Calculated properties

Compound & Symmetry & System & Theory & Atomic volume [Å³/atom] & experimental value \\
\hline
BaOs$_2$Si$_2$ & I4/mmm, tetragonal & - & r²SCAN & 20.5 & - \\
Cs2Cu9Se6 & P2/m & - & r²SCAN & 21.7 & - \\
KBaPt$_4$ & F$\bar{4}$3m, cubic & - & r2SCAN+rVV10 & 20.0 & - \\
CsSrPd$_3$Sb$_3$ & C2/m, monoclinic & - & r²SCAN & 27.0 & - \\
HfRe$_2$ & P6$_3$/mmc, hexagonal & - & GGA-PBE & 17.4 & - \\
CaPb$_3$ & Pm$\bar{3}$m, cubic & - & GGA-PBE & 30.5 & volume 29.25 Å³/atom (diffraction) \\
Ba$_3$(BO$_3$)P & P6$_3$/mmc, hexagonal & - & r²SCAN & 22.4 & volume 22.13 Å³/atom (diffraction) \\
Ta$_2$In$_2$C & P$\bar{3}$m1, trigonal & - & r²SCAN & 17.3 & - \\
ZrCuGa & P63/mmc & - & r²SCAN & 16.5 & - \\
magnesium oxide & - & - & GGA-PBEsol & 9.4 & volume 9.35 Å³/atom (300 K, diffraction) \\
Zr$_2$P$_3$Te & P4mm, tetragonal & - & r²SCAN & 19.4 & - \\
YPdCu$_4$ & F$\bar{4}$3m, cubic & - & r²SCAN & 14.4 & - \\
Ag3PO4 & C2/c & - & r²SCAN & 13.8 & Ag3PO4 (P-43n): volume 13.68 Å³/atom (diffraction) \\
HfPd$_2$ & I4/mmm, tetragonal & - & r²SCAN & 16.8 & - \\
K$_4$Y$_3$Cu$_3$S$_8$ & C2/m, monoclinic & - & r²SCAN & 23.5 & - \\
LiCaHf$_2$Sn$_2$ & P$\bar{4}$m2, tetragonal & - & GGA-PBE & 23.3 & - \\
Cs$_2$IBr & Pmma, orthorhombic & - & r2SCAN+rVV10 & 42.8 & - \\
SrCu$_2$Se$_2$ & Pnma, orthorhombic & - & r²SCAN & 20.4 & - \\
TlTaS$_3$ & Pnma, orthorhombic & - & r2SCAN+rVV10 & 23.0 & volume 22.97 Å³/atom (diffraction) \\
CaAc$_2$PtGe$_2$ & Pnma, orthorhombic & NSP calculation & r²SCAN & 28.4 & - \\
NaTa$_2$N$_3$ & P$\bar{3}$m1, trigonal & - & r²SCAN & 11.5 & - \\
Ir6BeSn5B & P-62m & - & r²SCAN & 16.6 & - \\
Ir2GaBi2 & P-3m1 & - & r²SCAN & 23.4 & - \\
tetragonal silver iodide & - & - & r2SCAN+rVV10 & 31.1 & AgI (P6mm): volume 34.45 Å³/atom (diffraction) \\